Formula  Space group  Case  Theory  Calculated minimum direct energy gap [eV]  lab value
(110) HfSiO4 surface  F-43m, No. 216  d_slab = 11.7 Å  PBEsol  0.942  -
altaite (PbTe)  -  -  HSE06@PBE  1.113  smallest direct gap = 0.32 eV (rocksalt, 300 K, direct)
TaInS2Se2  Pm, No. 6  2D sheet, 1L  PBE+D3(BJ)  0.290  -
AgCuClBr  P3m1  (11-20) surface, 7.9 Å film  LDA  1.081  -
(010) AlGa2As3 surface  Imm2, No. 44  d_slab = 6.0 Å  HSE06@PBE  1.394  -
InAs  -  slab model of the (110) surface, ca. 9 Å thick, outermost arsenic exchanged for antimony  LDA  0.502  -
w-BN  -  -  PBEsol  8.136  BN (hexagonal (layered), P63/mmc): smallest direct gap = 6.42 eV (film, 300 K, photocurrent excitation spectroscopy)
(11-20) SnCdSrH2 surface  P3m1, No. 156  d_slab = 11.9 Å  PBEsol  0.659  -
SnSi2Ge3  Imm2  (010) surface, 6.0 Å film, hydrogen-capped  HSE06@PBE  1.747  -
CdCl2  R-3m, No. 166  2D sheet, 2-layer slab  PBE0@PBE  5.814  bulk CdCl2 (R-3m): band gap = 6.4 eV (single crystal, near-normal-incidence reflectance)
(100) TlSe-type InTlS2 surface  -  d_slab = 11.6 Å  HSE06@PBE  1.670  bulk InTlS2 (monoclinic layered, C2/c): smallest direct gap = 2.28 eV (300 K, optical measurements)
(11-20) AlGaPSb surface  R3m, No. 160  d_slab = 8.2 Å  revPBE  1.212  -
(100) monoclinic ZrO2 surface  -  d_slab = 15.2 Å  PBE  3.478  bulk ZrO2 (monoclinic, P21/c): smallest direct gap = 5.3 eV (electron energy loss spectroscopy)
diamond cubic Si  Fd-3m  (001) surface, 4.1 Å film, hydrogen-capped  LDA  2.357  bulk Si (Fd-3m): smallest direct gap = 3.4 eV (300 K)
CuI  P3m1, No. 156  -  PBE+D3(BJ)  1.583  CuI (F-43m): band gap = 2.95 eV
NbNO  I41md, No. 109  -  HSE06@PBE  2.845  NbNO (P21/c): band gap = 2.1 eV (film)